First-principles data

At the GGA-PBE level, NaCl-type potassium bromide shows a computed electronic band gap of 4.43 eV. In the lab, KBr (Fm-3m) shows a band gap of 7.5 eV (rock-salt, approximate).

At the LDA level, YScB2O6 in R-3, #148 (+1% biaxial strain parallel to (0001)) shows a directional harmonic mean hole mass ⟨1/m_h*⟩⁻¹ of 1.556 m0, an E(ε) − E(0) of 1.999 meV atom⁻¹ and an avg. in-plane stress (+ = tension) of 3.056 GPa.

At the GGA-PBE level, ZrTiC2 in R-3m, #166 (remark: doubtful: it includes the strain energy of another functional's geometry) shows a ΔE_f of -0.85 eV per atom.

At the GGA-PBEsol level, cubic rubidium hexaiodoplatinate (-1.5% biaxial strain parallel to (001)) shows a mean atomic volume of 37.9 Å³/atom. In the lab, unstrained Rb2PtI6 (Fm-3m) shows a volume of 39.20 Å³/atom (diffraction).

At the r²SCAN level, Ca2V2O7 (calcium pyrovanadate) in P-1, #2 shows a maximum local spin moment of 0.000 μB.

At the GGA-PBE level, LuCu2InO4 in P-3m1, #164 (remark: without LO-TO splitting) shows a maximum zone-center phonon frequency (no LO-TO splitting) of 700 cm^-1.

At the GGA-PBE level, CsKClI in R3m shows an ε(0) of 6.3.

At the GGA-PBE level, Al3V3N8 in P-6, #174 (uniaxial [1-100] strain of +0.8%) (remark: doubtful) shows an average DOS within approximately ±0.4 eV of the Fermi level of 0.164 states/eV per atom.

According to mBJ, MgZn2Se3 in P3m1 (at 2 GPa) has a computed min. direct gap of 2.970 eV.

According to r²SCAN, hexagonal tungsten mononitride in P-6m2, #187 (remark: without LO-TO splitting) has a maximum zone-center phonon frequency (no LO-TO splitting) of 478 cm^-1.

According to GGA-PBEsol, CoPtNi6Si8 in Pm, #6 (P = 10 GPa) has a d_max from Pt to its first coordination shell of 2.717 angstrom and a change in cell volume of -4.656 %.

According to MACE-MPA-0 (machine-learned potential), Fe4SnSi3 in R3 has an elastic stiffness coefficient c44 of 84.02 GPa.